Calculated properties

With DFT-LDA, we obtain for PtVS2Se2 (P3m1) a N(E) within ~0.2 eV of EF of 0.414 states/eV per atom, a near-EF spin polarization of 70.87 % and a largest atomic spin magnetic moment of 1.168 μB.
Calculations on Ni2Pd2GeSi3 (Pm) (+1.5% biaxial strain in the (001) plane, other dimensions held) with DFT (PBE) yield a N(E) within ~0.2 eV of EF of 0.327 states/eV per atom.
Calculations on MoHfTi2C4 (P2/m) (+3.6% uniaxial strain along [001]) with DFT (PBEsol) yield a N(E) within ~0.2 eV of EF of 0.400 states/eV per atom.
With revPBE+D3(BJ), we obtain for PbLi3 (Fm-3m) (on the lattice of Li3Ge) a N(E) within ~0.2 eV of EF of 0.233 states/eV per atom, a Fermi velocity averaged over the Fermi surface of 10.23 10⁵ m/s, a G_Hill of 35.60 GPa, a polycrystalline Young's modulus (Hill) of 91.77 GPa, a C11 of 96.79 GPa and a C12 of 60.30 GPa.
With PBE+SOC, we obtain for an ultrathin sheet of silicon ditelluride a N(E) within ~0.2 eV of EF of 0.471 states/eV per atom.
With DFT (PBEsol), we obtain for FeCo (P4/nmm) a N(E) within ~0.2 eV of EF of 0.798 states/eV per atom, a Fermi velocity averaged over the Fermi surface of 3.725 10⁵ m/s, a near-EF spin polarization of -25.05 %, a largest atomic spin magnetic moment of 2.363 μB, a direction-averaged Drude plasma frequency of 6.115 eV and a ħω_p,ab of 6.456 eV. As measured, FeCo (ordered CsCl type, Pm-3m) has an ordered moment of 3.05 μB (for Fe, approximate).
With DFT (PBEsol), we obtain for Co2Si (P63/mmc) a N(E) within ~0.2 eV of EF of 0.968 states/eV per atom.
Calculations on SbAlPAs (Pmm2) (at 1 GPa) with DFT (PBE) yield a N(E) within ~0.2 eV of EF of 0.285 states/eV per atom and a Fermi velocity averaged over the Fermi surface of 5.645 10⁵ m/s.
With DFT (PBEsol), we obtain for In3Lu (Pm-3m) (-1.2% biaxial strain in the (001) plane) a N(E) within ~0.2 eV of EF of 0.420 states/eV per atom, an E_strain of 2.524 meV per atom and a mean in-plane stress (negative in compression) of -1.428 GPa.
Calculations on PbSiAs2 (R3m) with rev-vdW-DF2 yield a N(E) within ~0.2 eV of EF of 0.130 states/eV per atom.
With DFT (PBEsol), we obtain for CoRh (P-6m2) (remark: doubtful) a N(E) within ~0.2 eV of EF of 1.236 states/eV per atom and a near-EF spin polarization of -4.01 %.
With vdW-DF-C09, we obtain for Ni3PSn2Cl (R3m) (+2% uniaxial strain along [11-20], other dimensions held) a N(E) within ~0.2 eV of EF of 0.509 states/eV per atom.
Calculations on BiLa2 (I4/mmm) (+2.25% biaxial strain in the (001) plane, other dimensions held) with DFT (PBE) yield a N(E) within ~0.2 eV of EF of 1.378 states/eV per atom.
Calculations on magnesium plumbide (Fm-3m) (-3% uniaxial strain along [001]) with DFT (PBEsol) yield a N(E) within ~0.2 eV of EF of 0.103 states/eV per atom, an E_strain of 3.572 meV per atom and a uniaxial stress (tension positive) of -1.509 GPa.
With DFT (PBEsol), we obtain for TiMo2 (Fmmm) (+2% uniaxial strain along [010], other dimensions held) a N(E) within ~0.2 eV of EF of 1.058 states/eV per atom and a Fermi velocity averaged over the Fermi surface of 4.496 10⁵ m/s.
Calculations on ordered In0.5Ga0.5Bi (P3m1) with r²SCAN+rVV10 yield a N(E) within ~0.2 eV of EF of 0.069 states/eV per atom.
Calculations on AgCoTe4 (P2/m) (+1.5% biaxial strain in the (001) plane) with DFT-LDA yield a N(E) within ~0.2 eV of EF of 0.558 states/eV per atom.
Calculations on Ni2Co2SiGe (P-6m2) with DFT (PBE) yield a N(E) within ~0.2 eV of EF of 0.700 states/eV per atom, a near-EF spin polarization of -18.01 % and a largest atomic spin magnetic moment of 0.359 μB.
With revPBE, we obtain for ZrWC2 (P-6m2) (+2.4% uniaxial strain along [1-100]) a N(E) within ~0.2 eV of EF of 0.627 states/eV per atom and a Fermi velocity averaged over the Fermi surface of 3.044 10⁵ m/s.
With DFT (PBE), we obtain for CuCo (C2/m) (-0.8% uniaxial strain along [100]) (remark: doubtful: the average over energy may be far from the value at the Fermi level itself, and can even change the other way) a N(E) within ~0.2 eV of EF of 0.956 states/eV per atom, a Fermi velocity averaged over the Fermi surface of 2.665 10⁵ m/s and a near-EF spin polarization of -63.59 %.
With DFT (PBE), we obtain for nickel (-1.5% uniaxial strain along [110]) a N(E) within ~0.2 eV of EF of 1.666 states/eV per atom, a Fermi velocity averaged over the Fermi surface of 2.873 10⁵ m/s, a near-EF spin polarization of -79.51 %, a largest atomic spin magnetic moment of 0.672 μB, an E_strain of 2.648 meV per atom and a uniaxial stress (tension positive) of -5.155 GPa. When unstrained Ni (Fm-3m) is measured, the ordered moment is 0.62 μB (for Ni, neutron scattering).
With DFT (PBEsol), we obtain for MgReSbBi (I4/mmm) (at 2 GPa) a N(E) within ~0.2 eV of EF of 0.790 states/eV per atom.
With DFT (PBEsol), we obtain for Sn2GeO3 (P-6m2) a N(E) within ~0.2 eV of EF of 0.128 states/eV per atom.
Calculations on WTaSe2Te2 (P3m1) with PBE+D3(BJ) yield a N(E) within ~0.2 eV of EF of 0.536 states/eV per atom.
Calculations on Sn3CuO4 (P4mm) (+1.6% biaxial strain in the (001) plane) with LDA (VWN) yield a N(E) within ~0.2 eV of EF of 0.229 states/eV per atom.
Calculations on yttrium monoxide (F-43m) (+2% biaxial strain in the (110) plane) with SCAN yield a N(E) within ~0.2 eV of EF of 0.772 states/eV per atom and a Fermi velocity averaged over the Fermi surface of 3.876 10⁵ m/s.
With DFT-LDA, we obtain for ZnCNi3 (Pm-3m) (+3% biaxial strain in the (001) plane, other dimensions held) a N(E) within ~0.2 eV of EF of 0.825 states/eV per atom, an E_strain of 30.00 meV per atom and a mean in-plane stress (negative in compression) of 14.72 GPa.
Calculations on Li4AgInSn2 (R-3m) (+1.5% uniaxial strain along [11-20], other dimensions held) with DFT-LDA yield a N(E) within ~0.2 eV of EF of 0.334 states/eV per atom.
Calculations on SrZrSe3 (P63/mmc) (at 0.5 GPa) with DFT (PBEsol) (remark: doubtful) yield a N(E) within ~0.2 eV of EF of 0.282 states/eV per atom.
Calculations on ordered W0.5Mo0.5N (P-3m1) (+1.5% uniaxial strain along [0001], other dimensions held) with revPBE yield a N(E) within ~0.2 eV of EF of 0.469 states/eV per atom and a Fermi velocity averaged over the Fermi surface of 7.063 10⁵ m/s.
With DFT (PBEsol), we obtain for ZnCdTe2 (P4/mmm) a N(E) within ~0.2 eV of EF of 0.486 states/eV per atom and a Fermi velocity averaged over the Fermi surface of 5.478 10⁵ m/s.
Calculations on CdGeCO (R3m) with DFT (PBEsol) yield a N(E) within ~0.2 eV of EF of 0.452 states/eV per atom and a Fermi velocity averaged over the Fermi surface of 3.151 10⁵ m/s.